- Cd4 Se1 Sn1 Te4 in R3m: PET-OMAD-S (machine-learned potential) (remark: without LO-TO splitting) highest-frequency Γ mode without LO–TO splitting 140 cm⁻¹
- Br1 P1 Ti1, 2D slab, -3% uniaxial strain in its plane, at right angles to a shortest lattice vector: PET-OMat-S (machine-learned potential) strain energy 12.48 meV atom⁻¹, 2D uniaxial stress σ (positive in tension) -4.899 N/m
- Ni3 Pd1 Si4 in Pm: TPSS calculated energy gap 0.00 eV
- ordered BaZr0.5Ti0.5O3 in P4/mmm: HSE06 calculated energy gap 3.65 eV [measured: BaZr0.5Ti0.5O3 (alloy, Pm-3m): band gap = 3.3 eV (diffuse reflectance)]
- TaN in P63/mmc: PBEsol calculated density 15.24 g/cm^3, mean nearest-neighbour (NN) spacing 2.222 Å, a-axis lattice constant 2.892 Å, lattice constant c 5.864 Å, average Ta-site bond length (6 nearest neighbors) 2.222 Å [measured: a = 3.048, c = 4.918 Å (diffraction); TaN (hexagonal, P-62m): density = 14.36 g/cm³ (theoretical (X-ray) density)]
- Mn1 Ni9 Pt2 in P4/mmm: PBEsol net magnetization 0.82 Bohr magnetons per atom
- GeSi2O6 in C222, -1% biaxial strain in the (001) plane: PBE strain energy 1.003 meV atom⁻¹, avg. in-plane stress (+ = tension) -1.084 GPa
- wurtzite AlAs in P6_3mc: HSE06 calculated energy gap 2.42 eV [measured: AlAs (F-43m): band gap = 2.16 eV]
- cubic Mg2Sn, at 2 GPa: SevenNet-l3i5 (machine-learned potential) mean atomic volume 25.2 A^3/atom [measured: Mg2Sn (Fm-3m) at ambient pressure: volume = 25.73 Å³/atom (diffraction)]
- Nb1 S2, 2D slab, on the lattice of MoS2: HSE06 (remark: doubtful: this k-mesh is coarse for a metal) work function φ 5.42 eV
- HfZrTi2O8 in Cm, -1% uniaxial strain along [010]: r2SCAN calculated minimum vertical band gap 3.876 eV
- Cu2 Ni1 Ru1 in Cm, +2% biaxial strain in the (100) plane: PBE longest Ni–X distance (X = first-shell neighbor) 2.672 Å, strain component in the direction normal to (100) -1.486 %